DFT results

| Formula | Symmetry | System | Method | Remark | Mean atomic volume [Å^3/atom] | experiment |
|---|---|---|---|---|---|---|
| ordered Ga0.75Al0.25P0.75As0.25 | Cm, #8 | - | DFT (PBEsol) | - | 20.8 | - |
| K2TaVO6 | P4/mmm, #123 | at 4 GPa | PET-OMAD-S (machine-learned potential) | - | 11.5 | - |
| MoReS4 | P-6m2, #187 | at 1 GPa | r²SCAN+rVV10 | - | 17.7 | - |
| ordered Ge0.8Si0.2 | Imma, #74 | - | DFT (PBE) | - | 23.2 | - |
| ordered Sn0.25Si0.75O2 | C2/m, #12 | - | DFT (PBE) | - | 9.1 | - |
| GeBi2Ga2Te7 | P3m1, #156 | - | rev-vdW-DF2 | - | 29.9 | - |
| Cs2RbAsBr6 | Fm-3m, #225 | - | DFT (PBEsol) | - | 39.0 | - |
| KLaZr2Se6 | P4/mmm, #123 | - | r2SCAN meta-GGA | - | 28.4 | - |
| AlBNSb | P-6m2, #187 | - | revPBE+D3(BJ) | - | 16.8 | - |
| CSiO4 | F-43m, #216 | - | PW91 | - | 13.6 | - |
| Mg2Co3Ni3C2 | P-4m2, #115 | - | DFT (PBEsol) | - | 10.5 | - |
| ordered Hf0.25Zr0.75Se2 | P-3m1, #164 | +1% biaxial strain in the (0001) plane | DFT-LDA | - | 24.0 | - |
| CaTaBiO6 | F-43m, #216 | - | MACE-MPA-0+D3(BJ) (machine-learned potential) | - | 14.9 | - |
| ordered NbS1.5Te0.5 | P3m1, #156 | - | PBE+D3(BJ) | - | 20.2 | - |
| ordered Si0.5Ge0.5 | P63mc, #186 | - | GFN1-xTB (tight binding) | - | 23.0 | - |
| β-cristobalite SiO2 | I-42d | +0.5% biaxial strain in the (001) plane | BKS (force field) | doubtful | 17.0 | unstrained SiO2 (P3221): volume 12.54 Å³/atom (diffraction) |
| Cd6SeSTe4 | P3, #143 | - | DFT (PBE) | - | 33.8 | - |
| Ga2AlP2As | P3m1, #156 | - | GFN1-xTB (tight binding) | - | 22.3 | - |
| ScGa2Al3N6 | Cm, #8 | - | PET-OMat-S (machine-learned potential) | - | 11.6 | - |
| AgAl | R-3m | +2.4% uniaxial strain along [0001] | DFT (PBE) | - | 17.1 | - |
| BaSrTa2O6 | P4/mmm | - | SevenNet-l3i5 (machine-learned potential) | - | 13.8 | - |
| ordered K0.5Li0.5Se | P63/mmc, #194 | - | PET-OMat-S (machine-learned potential) | - | 27.3 | - |
| NbTiCN | P3m1 | - | DFT (PBEsol) | - | 10.6 | - |
| CoNi4Si10 | R-3m, #166 | +2% uniaxial strain along [0001] | DFT-LDA | - | 12.6 | - |